crystal & symmetry & system & method & remark & result & experiment \\
\hline
cubic BaSnO3 & Pm-3m & at 10 GPa & PBE+D3(BJ)+SOC & - & computed band gap 0.90 eV & BaSnO3 (perovskite, Pm-3m) at ambient pressure: band gap 3.1 eV \\
ZnO & - & [0001] axis strained uniaxially by +1% & LDA+U & doubtful & uniaxial stress, positive in tension 1.668 GPa & - \\
rock-salt ZrC & - & +1.5% (001) biaxial strain & BLYP & - & density of states within about 0.2 eV of the Fermi level 0.152 states/eV per atom; mean Fermi velocity 5.471 10⁵ m/s; Drude plasma energy (mean over directions) 3.003 eV; Drude plasma energy (in the basal plane) 3.021 eV; resistivity times mean free path, ρλ (mean over directions) 33.85 10⁻¹⁶ Ω m²; resistivity times mean free path, ρλ (in the basal plane) 33.22 10⁻¹⁶ Ω m² & - \\
rock-salt CaS & Fm-3m & - & GGA-PBE & - & volume 23.5 Å³/atom & volume 23.03 Å³/atom (diffraction) \\
RuNiSi$_2$ & P4/mmm, #123 & - & GGA-PBEsol & - & density of states within about 0.2 eV of the Fermi level 0.345 states/eV per atom; mean Fermi velocity 4.761 10⁵ m/s; shear modulus (Hill average) 80.46 GPa; Young's modulus (Hill average) 216.8 GPa; elastic constant C11 351.1 GPa; elastic constant C12 174.4 GPa & - \\
CsCl-type RuAl & - & - & MS2 & - & volume 13.2 Å³/atom & volume 13.39 Å³/atom (diffraction) \\
AuCu3-type MgPd$_3$ & - & - & GGA-PBEsol & - & density 9.572 g/cm³; mean distance to the nearest neighbour 2.762 Å; lattice constant a 3.906 Å; mean distance from the Mg site to its 12 nearest neighbours 2.762 Å & - \\
MoCu$_2$Al & F$\bar{4}$3m, #216 & - & GGA-PBEsol & - & net moment 0.26 μB/atom & - \\
Al$_2$PSb & P$\bar{4}$m2, #115 & keeping the Al$_2$PAs lattice & HSE06 & - & computed band gap 0.93 eV & - \\
Sn4Sb3As & Pm-3m & - & GGA-PBEsol & doubtful & elastic Debye temperature 216.4 K & - \\
inverse perovskite Sc$_3$AlC & - & keeping the Sc$_3$PbC lattice & GGA-PBEsol & - & mean distance to the nearest neighbour 2.442 Å; mean distance from the Al site to its 12 nearest neighbours 3.189 Å & - \\
Sr$_2$PdO$_3$ & Immm, #71 & - & LDA & doubtful: it includes the strain energy of another functional's geometry & energy of formation -2.38 eV/atom & - \\